First-principles data

- Tl2SeO4 in Pnma: DFT-HSE06 mean atomic volume 20.3 A^3/atom; vs expt.: volume 18.84 Å³/atom (291 K, diffraction)
- Pb₃Rb₂O₇ in C2/m: r²SCAN+rVV10 mean atomic volume 15.8 A^3/atom
- BeHF in P4̄: DFT-HSE06 theoretical band-gap energy 7.41 eV
- MnSc₂Si₂ in P4/mbm: DFT-r2SCAN site magnetic moment (max.) 3.46 μB, saturation magnetic polarisation Js 0.00 T, magnitude of the spin polarisation P at the Fermi energy 0.0 %, ferromagnetic stabilization energy relative to the lowest competing magnetic order -98 meV per magnetic atom
- CsCl in Cmmm: DFT-PBE density ρ 1.82 g cm⁻³, ΔE vs. competing phases 59 meV atom⁻¹, atomization energy per atom 3.02 eV per atom; vs expt.: CsCl (Pm-3m): cohesive energy 3.35 eV per atom (from formation heats); CsCl (cubic, Pm-3m): density 3.97 g/cm³
- Cr₃V₅Ta₄ in P6̄m2: DFT-r2SCAN mean atomic volume 14.5 A^3/atom
- Zn₃K₂Si₂Se₈ in C2: r²SCAN+rVV10 formation energy per atom -0.85 eV per atom
- Sr2(BN2)(N3) in R-3m: r²SCAN+rVV10 formation energy per atom -0.84 eV per atom